Computed values

At the PET-OMat-S (machine-learned potential) level, Co2Se3 (dicobalt triselenide) (space group P2_1/m) (-0.5% [001] uniaxial strain) shows an average volume per atom of 17.3 Å3/atom. At the rVV10 level, C7H9N (space group C2/c) (under an applied pressure of 1.5 GPa) shows an average volume per atom of 7.9 Å3/atom. Experiment gives C7H9N (C2/c) at ambient pressure a volume of 9.41 Å³/atom (150 K, diffraction). At the DFT (LDA) level, InGaZnO4 (space group R3m) shows an average volume per atom of 11.5 Å3/atom. At the DFT-r2SCAN level, LaNiAs2 (space group P4/nmm) shows an average volume per atom of 20.5 Å3/atom. At the DFT-PBEsol level, NbWCo6 (space group P-3m1) shows an average volume per atom of 11.3 Å3/atom. According to PET-OMat-S (machine-learned potential), NbMoTi2O8 (space group C222) ((001) in-plane biaxial strain of -3%) has an average volume per atom of 12.6 Å3/atom. At the DFT-HSE06 level, PbSbSe2I (space group C2/m) (under an applied pressure of 3 GPa) shows an average volume per atom of 30.3 Å3/atom. According to rMS-RPBEl, AgPd2Zn (space group P4/mmm) (Cmmm starting structure) has an average volume per atom of 15.0 Å3/atom. According to r2SCAN+D3(BJ), Sc2Te3 (scandium sesquitelluride) (space group Fmm2) has an average volume per atom of 30.4 Å3/atom. In experiments on Sc2Te3 (Fddd), the volume is 29.41 Å³/atom (298 K, diffraction). At the DFT-PBEsol level, AgCuIn2Se4 (space group I-42m) shows an average volume per atom of 25.6 Å3/atom. At the DFT-PBEsol level, Li2ZnGeS4 (space group Aem2) shows an average volume per atom of 19.7 Å3/atom. Measurements on Li2ZnGeS4 (Pc) find a volume of 19.84 Å³/atom (296 K, diffraction). According to PET-OMat-S (machine-learned potential), Sn3Zn2Te5 (space group R-3m) has an average volume per atom of 29.1 Å3/atom. According to DFT-r2SCAN, PtAuAg10 (space group Cm) (-0.8% [010] uniaxial strain) has an average volume per atom of 17.1 Å3/atom. According to DFT-HSE06, Lu3CuGeS7 (space group P6_3) (under an applied pressure of 7.5 GPa) has an average volume per atom of 18.0 Å3/atom. At the MACE-MPA-0 (machine-learned potential) level, SrCaPd2CuGe3 (space group P1) (+2% uniaxial strain along [001]) shows an average volume per atom of 20.8 Å3/atom. At the DFT-PBEsol level, ZrTi2Pt (space group Ama2) shows an average volume per atom of 16.9 Å3/atom. At the HISS level, MnCoB2 (space group Pmc2_1) (under an applied pressure of 6 GPa) (remark: doubtful) shows an average volume per atom of 8.5 Å3/atom. At the DFT-r2SCAN level, Fr3CuAg2P2 (space group C2/m) shows an average volume per atom of 32.4 Å3/atom. According to DFT (LDA), Sn2GePb (space group I-42d) has an average volume per atom of 32.4 Å3/atom. At the DFT-r2SCAN level, MnCo2Ni9 (space group P4/mmm) shows an average volume per atom of 10.8 Å3/atom. At the DFT-PBEsol level, YSn3 (space group Cmcm) (under an applied pressure of 2 GPa) shows an average volume per atom of 25.0 Å3/atom. According to DFT-r2SCAN, HfScCu2Si2 (space group P2_1/m) ((100) in-plane biaxial strain of +1.2%) has an average volume per atom of 15.5 Å3/atom. At the DFT-PBEsol level, A15 V3Ge (+0.5% [110] uniaxial strain) shows an average volume per atom of 13.0 Å3/atom. Measurements on unstrained V3Ge (Pm-3n) find a volume of 13.61 Å³/atom (diffraction). At the rev-vdW-DF2 level, LiGaSe2 (space group Ibam) shows an average volume per atom of 22.2 Å3/atom. As measured, LiGaSe2 (Pna21) has a volume of 22.98 Å³/atom (diffraction).